DFT results

## orthorhombic NdScO3 (Pnma, #62), (120) surface
r2SCAN+U results
specific surface energy: 1.61 J/m^2

## orthorhombic SrB4O7 (Pmn21, #31)
DFT-HSE06 results
computed energy gap: 9.22 eV
lab value: optical gap 10.33 eV (orthorhombic Pmn21, optical absorption edge)

## Na2MnGeS4 (I-4)
DFT-HSE06 results
mean atomic volume: 24.1 A^3/atom

## rhombohedral Ge5Te6 (R-3m, #166)
r2SCAN+rVV10 results
ΔHf: -0.04 eV per atom

## tetragonal La8PbBi5 (I-4, #82)
r2SCAN+rVV10 results
net magnetic moment μ: 0.34 μ_B/atom

## tetragonal MgAl2SiN4 (I-42m, #121)
DFT-r2SCAN results
clamped-ion permittivity ε∞ computed with the r2SCAN functional: 4.22

## monoclinic KCuPO4·H2O (P21/c, #14)
r2SCAN+U results
shear modulus μ: 12 GPa
E: 32 GPa

## trigonal SrAlSiH (P3m1, #156)
diffusion Monte Carlo on cohesion (with LDA's fixed nodes, against r2SCAN) results
DMC correction to E_coh: -0.13 eV per atom